compound, space group, system, functional, cell volume per atom [A^3/atom], measured
alpha-Ta2C, "P-3m1, No. 164", at 3 GPa, PBE, 14, "Ta2C (P-3m1) at ambient pressure: volume = 13.77 Å³/atom (293 K, diffraction)"
GeIn, "Pm-3m, No. 221", -, PET-OMAD-S (machine-learned potential), 22, -
hcp Sc, "P63/mmc, No. 194", -, PBEsol, 24, volume = 24.81 Å³/atom (diffraction)
silver subfluoride (Ag2F), -, -, r2SCAN, 15, volume = 14.56 Å³/atom (diffraction)
BaSi, "Cmcm, No. 63", -, PBE, 32, volume = 30.97 Å³/atom (diffraction)
3C-GaP, -, -, r²SCAN+D4, 20, volume = 20.24 Å³/atom (diffraction)
In2AlN3, "P-3m1, No. 164", -, PBEsol, 11, -
B2 CuY, -, -, PBEsol, 20, -
L12 Ni3Si, -, -, PET-OMAD-S (machine-learned potential), 10, -
w-BN, "P63mc, No. 186", biaxially strained by -2.4% in the (10-10) plane, non-SCC DFTB (tight binding), 6, unstrained BN (F-43m): volume = 5.91 Å³/atom (diffraction)
body-centered cubic K, -, at 1 GPa, PBEsol, 59, K (Im-3m) at ambient pressure: volume = 75.62 Å³/atom (diffraction)
AuAgZn2, "Fm-3m, No. 225", -, vdW-DF-cx, 15, volume = 15.60 Å³/atom (diffraction)